{"formula": "Zr3Ti4N7", "sg": "Immm", "case": "-3% biaxial strain in the (100) plane, other dimensions held", "xc": "r2SCAN", "mean density of states in a window of roughly ±0.4 eV centred on EF [states/eV per atom]": 0.355}
{"formula": "TiAg2", "sg": "I4/mmm", "case": "at a pressure of 9 GPa", "xc": "AM05", "atomic volume [Å³ per atom]": 15.4}
{"formula": "moissanite-6H (SiC)", "case": "P63mc (form 1) before relaxation", "xc": "PET-MAD-S 1.6 (machine-learned potential)", "atomic volume [Å³ per atom]": 10.4, "expt.": "volume = 10.36 Å³/atom (6-layer polytype, diffraction)"}
{"formula": "AgIn2Sn", "sg": "Cmmm", "xc": "LDA", "a-axis lattice constant [Å]": 3.187, "b-axis lattice constant [Å]": 5.482, "c lattice constant [Å]": 10.33, "ρ [g/cm^3]": 8.399, "mean nearest-neighbour distance [Å]": 2.924}
{"formula": "TiSi", "sg": "Cmmm", "case": "+0.75% biaxial strain in the (001) plane", "xc": "r2SCAN", "frequency of the lowest Γ-point optical mode (negative values denote imaginary frequencies) [1/cm]": 145.3}
{"formula": "SnSi2", "sg": "I-4m2", "xc": "GFN1-xTB (tight binding)", "arithmetic mean of the Voigt and Reuss shear moduli [GPa]": 29.48, "isotropic Young's modulus in the Voigt–Reuss–Hill (VRH) scheme [GPa]": 78.13, "elastic stiffness constant C11 [GPa]": 118.8, "elastic stiffness constant C12 [GPa]": 41.38, "elastic stiffness constant C13 [GPa]": 60.80, "elastic stiffness constant C33 [GPa]": 107.1}
{"formula": "In2CS", "sg": "P3m1", "xc": "LDA", "atomic volume [Å³ per atom]": 20.1}
{"formula": "Ti2CSe2", "sg": "I4/mmm", "xc": "rVV10", "elastic stiffness constant C33 [GPa]": 32.19, "elastic stiffness constant C44 [GPa]": 13.86, "Poisson's ratio (Voigt–Reuss–Hill average)": 0.246}
{"formula": "AgV3O8", "sg": "P21/m", "xc": "PBE+U", "magnetization M [μB/atom]": 0.00}
{"formula": "ordered Sn0.1Si0.4Ge0.5", "sg": "I-4m2", "case": "(001) plane strained biaxially by -1.5%", "xc": "GFN1-xTB (tight binding)", "energy difference ΔE with respect to the unstrained lattice [meV atom⁻¹]": 3.632, "avg. in-plane stress (+ = tension) [GPa]": -1.640}
{"formula": "LaYCo4Au4As4", "sg": "Pm", "case": "+2% strain applied along the [100] axis", "xc": "PBEsol", "mean density of states in a window of roughly ±0.4 eV centred on EF [states/eV per atom]": 0.751, "spin polarization P close to the Fermi level [%]": -18.65, "maximum spin magnetic moment on a single atom [μ_B]": 0.551, "energy difference ΔE with respect to the unstrained lattice [meV atom⁻¹]": 2.021, "applied uniaxial stress (σ > 0 for tension) [GPa]": 1.995}
{"formula": "Li2NbBiO6", "sg": "R3", "case": "+4.5% biaxial strain in the (0001) plane", "xc": "optB88-vdW", "energy difference ΔE with respect to the unstrained lattice [meV atom⁻¹]": 32.95, "avg. in-plane stress (+ = tension) [GPa]": 8.774}